Within PBEsol+SOC, LiRuBr4 (I-4) (remark: doubtful: a missing or small moment may come from starting with too little spin, or none) is found to have a magnetic moment of 0.17 μB per atom.

Within SOGGA, Nb4Rh4Bi3Sb (P-43m) is found to have a magnetic moment of 0.00 μB per atom.

Fr2MoAuI6 (Fm-3m) was studied in PBEsol+SOC, where its magnetic moment equals 0.30 μB per atom.

Cs2FeGeTe4 (I-42m) was studied in HSE06 hybrid DFT, where its magnetic moment equals 0.50 μB per atom.

Within MS-B86bl, Mn3PtC (P-4m2) (on the lattice of Mn3PtN) is found to have a magnetic moment of 0.00 μB per atom.

Within HSE06+D3(BJ), ordered EuGa0.5Al0.5 (R3m) is found to have a magnetic moment of 3.85 μB per atom.

Within r2SCAN meta-GGA, LaGd2Al3Te6 (P1) is found to have a magnetic moment of 1.17 μB per atom.

Within HISS, Ru2Al (P-3m1) (remark: not the ground state) is found to have a magnetic moment of 0.34 μB per atom.

gamma′-Ni3Al was studied in WC, where its magnetic moment equals 0.10 μB per atom. Measurements on Ni3Al (Pm-3m) find a saturation moment per atom of 0.0575 μB (L12).

tetragonal TmAgTe2 was studied in MGGAC, where its magnetic moment equals 0.49 μB per atom.

Ruddlesden-Popper Sr3Fe2O6 (I4/mmm) (+4.5% shear strain between [001] and [110]) was studied in WC (remark: not the ground state), where its magnetic moment equals 0.80 μB per atom.

GdYBi (I4/mmm) was studied in HSE06 hybrid DFT, where its magnetic moment equals 2.85 μB per atom.

TiCo3Al2 (P4/mmm) was studied in r2SCAN meta-GGA, where its magnetic moment equals 0.22 μB per atom.

CsNaMoCl6 (P312) (+2.4% biaxial strain in the (0001) plane) was studied in AM05, where its magnetic moment equals 0.22 μB per atom.

Within rev-vdW-DF2, MnRh2Sn (I4/mmm) is found to have a magnetic moment of 0.00 μB per atom. In experiments on MnRh2Sn (L21, Fm-3m), the saturation moment per atom is 0.775 μB (spontaneous magnetisation at 4.2 or 5 K).

Within DFT-LDA, Heusler FeCo2Ge (Fm-3m) (-1.2% uniaxial strain along [110]) is found to have a magnetic moment of 1.13 μB per atom. Measurements on unstrained FeCo2Ge (full-Heusler, Fm-3m) find a saturation moment per atom of 1.435 μB.